Simulation summary

Rh2Th2O7 [Fd-3m]
functional: HSE06
theoretical minimum direct band gap: 3.27 eV
ρ: 9.22 g/cm^3
signed distance to the hull of all other phases (positive above): 159 meV atom⁻¹

AgHg3Ti3NbO12 [#146]
functional: r2SCANh
average volume per atom: 11.6 Å3/atom

Ta3Ru [P4/mmm]
functional: r2SCAN
compression modulus: 241 GPa

lithium beryllium antimonide (LiBeSb) [#186]
functional: r2SCAN+rVV10
average volume per atom: 16.8 Å3/atom
experimental value: volume 16.78 Å³/atom (diffraction)

In4Ge(PF6)4BrF [#1]
functional: r2SCAN
ρ: 3.35 g/cm^3
signed distance to the hull of all other phases (positive above): 55 meV atom⁻¹
atomisation energy per atom: 3.94 eV atom⁻¹

rock-salt ZrN [Fm-3m]
functional: isotropic Eliashberg theory in r2SCAN
Tc obtained from the isotropic Eliashberg equations with the r²SCAN functional: 13.6 K
experimental value: superconducting temperature 10.7 K (B1, NaCl type)

Sm2Hf2O7 pyrochlore
functional: r2SCAN
formation energy per atom: -3.83 eV atom⁻¹

BeB6C [#12]
functional: HSE06
theoretical bandgap: 1.36 eV

LiRu7N [Imm2]
functional: LDA
TDDFT reflectance at 58.4 nm: 26.0 %
TDDFT reflectance at 30.4 nm: 0.76 %
absorption length at 58.4 nm (TDDFT): 4.4 nm
absorption length at 30.4 nm (TDDFT): 21.6 nm

2H-CuAlO2 [P63/mmc], temperature: 300
functional: r2SCAN
LTC in the direction of easiest heat flow at 300 K from the phonon Boltzmann equation at the r2SCAN level: 80.10 W/(m K)
r2SCAN-BTE orientationally averaged lattice thermal conductivity at 300 K in the isotopically pure limit: 64.75 W/(m K)
4ph scattering rate Γ_4ph normalised by the total rate for heat-carrying modes at 300 K (BTE with r2SCAN force constants): 7.7 %
phonon mean-free-path at a normalised accumulated thermal conductivity of 0.5 at 300 K (Peierls–Boltzmann equation, r²SCAN): 78.4 nm
lattice contribution to the thermal conductivity along a at 300 K (Boltzmann transport, r2SCAN functional): 55.58 W/(m K)
b-axis κl at T = 300 K obtained by solving the BTE with the r²SCAN functional: 55.58 W/(m K)
experimental value: CuAlO2 (delafossite, R-3m): thermal conductivity 3.5 W/(m K) (298 K, bulk material)

lithium iodide (Li13I17) [#42]
functional: r2SCAN+D4
formation energy per atom: -1.16 eV atom⁻¹

Cs2Zn3Te4 [Ibam], temperature: 300
functional: r2SCAN
c-axis phonon thermal conductivity κph at T = 300 K (Boltzmann transport equation, r²SCAN meta-GGA): 0.50 W/(m K)

LiNbO2 (lithium niobite) [#194]
functional: r2SCAN
LTC in the direction of easiest heat flow at 300 K from the phonon Boltzmann equation at the r2SCAN level: 27.82 W/(m K)

Mg2SnO4 [Cmmm]
functional: G0W0 with spin-orbit coupling
theoretical bandgap: 5.77 eV

Sr4HgSi [Pmn21]
functional: r2SCAN
G-modulus: 12 GPa
Young's modulus: 32 GPa

Sn3SeS2 [#62]
functional: HSE06
theoretical bandgap: 1.07 eV

platinum bismuth telluride (PtBi6Te2) [#164]
functional: r2SCAN+D4
G-modulus: 18 GPa
Young's modulus: 46 GPa

AuGeTe3 [#160]
functional: r2SCAN+D4
magnetization M: 0.00 μB per atom

intermetallic Sc4PtAu3 [#229]
functional: revTPSS
magnetization M: 0.00 μB per atom

HfP2O7 [P21/c]
functional: r2SCAN
remark: without LO-TO splitting
maximum zone-center phonon frequency (no LO-TO splitting): 1273 1/cm

K2PrSbS4 (101) surface [#4]
functional: r2SCAN+rVV10
remark: 4f levels left out
VBM depth below vacuum: 4.39 eV

RhSi (rhodium silicide) [#62]
functional: r2SCAN
ρ: 7.96 g/cm^3
signed distance to the hull of all other phases (positive above): -49 meV atom⁻¹
atomisation energy per atom: 5.89 eV atom⁻¹
density of states at the Fermi energy: 0.27 per eV per atom
experimental value: density 8.071 g/cm³ (MnP type, X-ray density)

NaAl3O6H2 [R-3m]
functional: r2SCAN
compression modulus: 181 GPa

HgBS [#164]
functional: r2SCAN+rVV10, from the Fermi surface
mean plasma frequency: 3.20 eV